Calculated properties

| Formula | Symmetry | Case | Theory | Calculated smallest direct gap [eV] | observed |
|---|---|---|---|---|---|
| Li$_4$SrSe$_2$Br$_2$ | P4/mmm, no. 123 | +1.5% strain applied along the [110] axis | HSE06@PBE | 3.652 | - |
| VCoSi | F$\bar{4}$3m, no. 216 | - | DFT-PBEsol | 0.999 | - |
| Ba$_2$BiNbO$_6$ | I4/m, no. 87 | - | DFT (LDA) | 2.177 | Ba2BiNbO6 (double perovskite, R-3): smallest direct gap 3.24 eV (film, UV-vis transmission and reflection) |
| aluminium nitride | Fm$\bar{3}$m, no. 225 | - | DFT-PBE | 5.299 | AlN (F-43m): smallest direct gap 5.93 eV (film, spectroscopic ellipsometry) |
| 2H-gallium(III) arsenide | - | - | GW (G₀W₀@PBE) | 0.577 | GaAs (zincblende, F-43m): band gap 1.43 eV |
| Sn2CSe6 | C222 | at 3 GPa | LAK | 0.230 | - |
| germanium oxide | C222$_1$, no. 20 | under biaxial strain of +2% in the (001) plane | DFT-PBE | 3.518 | unstrained GeO2 (rutile, P42/mnm): band gap 4.68 eV (10 K, optical absorption) |
| TaVO5 | P21/m | - | optB86b-vdW | 1.687 | - |